DFT results

Calculations on ScF₃ (scandium trifluoride) (space group No. 221) with DFT (PBEsol) yield a formation energy per atom of -3.97 eV atom⁻¹. Measurements on ScF3 (Pm-3m) find a formation enthalpy of -1629.2 kJ/mol (298 K). With r2SCAN0, we obtain for MgS (magnesium sulphide) (space group No. 216) a volume per atom of 22.5 Å³/atom. In the lab, MgS (Fm-3m) shows a volume of 17.61 Å³/atom (diffraction). Calculations on skutterudite rhodium triantimonide with vdW-DF3-opt2 yield an aggregate shear modulus of 53.3 GPa, an aggregate Young's modulus of 134 GPa, an isotropic Poisson's ratio of 0.258, an elastic stiffness constant C11 of 180 GPa, an elastic stiffness constant C12 of 48.3 GPa and an elastic stiffness constant C13 of 48.3 GPa. With DFT (LDA), we obtain for monoclinic arsenic(III) telluride a formation energy per atom of -0.01 eV atom⁻¹. In experiments on As2Te3 (C2/m), the formation enthalpy is -37.7 kJ/mol, or -0.0781 eV/atom (monoclinic, 298.15 K). Calculations on Na₃VB₆O₁₃ (space group No. 19) (using the r²SCAN-relaxed structure) with CAM-B3LYP yield a calculated bandgap of 8.44 eV. Calculations on ZnMn₂O₄ (zinc manganite) (space group No. 141) with rVV10 yield a volume per atom of 11.2 Å³/atom. In the lab, it shows a volume of 10.80 Å³/atom (diffraction). Calculations on orthorhombic silicon phosphide (space group No. 36) with DFT (r2SCAN) yield a volume per atom of 21.8 Å³/atom. Measurements on it find a volume of 20.64 Å³/atom (293 K, diffraction). With BLYP, we obtain for face-centered cubic metallic rhodium a lattice parameter a of 3.899 Å. When Rh (Fm-3m) is measured, a = 3.803 Å (296 K, X-ray diffraction). With r2SCAN+rVV10, corrected for spin-orbit coupling, we obtain for Sn₂P₂Se₆ (tin selenohypodiphosphate) (space group No. 14) a formation energy per atom of -0.29 eV atom⁻¹. Calculations on pyrite-type ruthenium disulphide with PBE0 yield a calculated bandgap of 2.67 eV. In the lab, it shows a band gap of 1.4 eV (laurite, approximate value). Calculations on D022 NbAl3 (space group I4/mmm) with r2SCAN+rVV10 yield a lattice parameter a of 3.829 Å and a unit cell dimension c of 8.564 Å. Measurements on NbAl3 (I4/mmm) find a = 3.841, c = 8.609 Å (D0_22). Calculations on rutile magnesium fluoride (space group No. 136) with DFT (r2SCAN) yield a volume per atom of 10.8 Å³/atom. As measured, it has a volume of 10.87 Å³/atom (diffraction). Calculations on HoMnO₃ (holmium manganite) (space group No. 185) with DFT (r2SCAN) (remark: 4f moments left out) yield a magnetic moment per atom of 0.27 Bohr magnetons per atom. With revPBE+D3, we obtain for β-gallium(II) sulfide (space group No. 194) a longitudinal wave velocity v_l of 4.34 km s⁻¹, a v_T of 2.53 km s⁻¹ and a T_Debye of 291 K. Measurements on it find a Debye temperature of 215 K (hexagonal). Calculations on Pb₂(VO)₃(SeO₃)₅ (space group No. 62) with B3LYP yield a calculated bandgap of 4.07 eV. When Pb2(VO)3(SeO3)5 (orthorhombic) is measured, the band gap is 3.14 eV. With PBE0, we obtain for zinc-blende indium(III) arsenide a calculated bandgap of 0.90 eV. Measurements on InAs (F-43m) find a band gap of 0.36 eV (zincblende, 300 K, direct). With hybrid DFT (HSE06), we obtain for CuFeSe₂ (copper iron selenide) (space group No. 111) (using the r²SCAN-relaxed structure) a calculated bandgap of 1.54 eV. Calculations on rock-salt cesium fluoride (space group No. 225) with r2SCAN+rVV10 yield a static dielectric constant of 7.7. When it is measured, the static permittivity is 8.08 (NaCl structure, 300 K). With MS2, we obtain for Na₂SrGeS₄ (space group No. 161) a volume per atom of 23.2 Å³/atom. As measured, Na2SrGeS4 (R3c) has a volume of 23.15 Å³/atom (296 K, diffraction). Calculations on alpha-samarium with AM05 yield a volume per atom of 32.3 Å³/atom. Measurements on Sm (R-3m) find a volume of 33.12 Å³/atom (diffraction). With MS2, we obtain for KCN (space group Pmmn) an aggregate shear modulus of 5.95 GPa, an aggregate Young's modulus of 15.9 GPa and an isotropic Poisson's ratio of 0.339. With hybrid DFT (HSE06), we obtain for α-KLuW a volume per atom of 13.0 Å³/atom. In experiments on it, the volume is 12.78 Å³/atom (293 K, diffraction). Calculations on Ag₂Nb(S₂)(P₂S₆) (space group No. 62) with SCAN yield a volume per atom of 21.4 Å³/atom. In experiments on it, the volume is 20.92 Å³/atom (diffraction). With BLYP, we obtain for scacchite (MnCl2) (space group R-3m) (remark: it relaxed far from the starting structure; in its own antiferromagnetic order) a magnetic moment per atom of 0.00 Bohr magnetons per atom. Calculations on CeRu₂Si₂ (space group No. 139) with DFT (LDA) yield an aggregate shear modulus of 78.9 GPa, an aggregate Young's modulus of 205 GPa, an isotropic Poisson's ratio of 0.299, an elastic stiffness constant C11 of 268 GPa, an elastic stiffness constant C12 of 170 GPa and an elastic stiffness constant C13 of 104 GPa. In experiments on it, the C11 is 214.5 GPa (tetragonal ThCr2Si2-type, 300 K, elastic constants reported in earlier work), the C12 is 67 GPa (tetragonal ThCr2Si2-type, 300 K, elastic constants reported in earlier work) and the C13 is 80.6 GPa (tetragonal ThCr2Si2-type, 300 K, elastic constants reported in earlier work). With B3LYP, we obtain for TaCl₃ (tantalum trichloride) (space group No. 12) (remark: it relaxed far from the starting structure) a calculated bandgap of 1.84 eV. Calculations on marcasite-type osmium diantimonide (using the r²SCAN-relaxed structure) with PBE0 yield a calculated smallest direct band-gap energy E_g,dir of 2.07 eV. Calculations on GdC2 (space group I4/mmm) with BEEF-vdW yield a volume per atom of 14.9 Å³/atom. With HSEsol, we obtain for TiOCl (titanium(III) oxychloride) (space group No. 59) a calculated smallest direct band-gap energy E_g,dir of 2.14 eV. Experimentally, TiOCl (Pmmn) has a band gap of 2.0 eV (orthorhombic FeOCl type, optical spectroscopy). With an optimally tuned hybrid with spin-orbit coupling, we obtain for BaSn₂S₅ (space group No. 56) (using the r2SCAN-rVV10 relaxed structure) a calculated smallest direct band-gap energy E_g,dir of 2.92 eV. With PBE0, we obtain for tetragonal CsPb2Br5 (space group I4/mcm) a lattice parameter a of 8.545 Å and a unit cell dimension c of 15.955 Å. Experiment gives it a = 8.493, c = 15.179 Å (layered tetragonal, single crystal, 300 K, single-crystal XRD). With hybrid DFT (HSE06), we obtain for Ba₂YInTe₅ (space group No. 36) a calculated smallest direct band-gap energy E_g,dir of 1.47 eV. As measured, it has a band gap of 1.36 eV (powder, diffuse reflectance).